AgPt<sub>9</sub>CsGeSb<sub>2</sub> in Amm2 / r2SCAN / crystal density: 13.51 g/cm3 / signed distance to the hull of all other phases (positive above): 32 meV per atom / cohesive energy per atom: 4.83 eV/atom / DOS(E<sub>F</sub>): 0.47 per eV per atom
Ga2Te5 in P21/c / HSE06 / calculated minimum direct energy gap: 1.55 eV [observed: Ga2Te5 (I4/m): smallest direct gap 1.36 eV (film, optical absorption corrected for scattering)]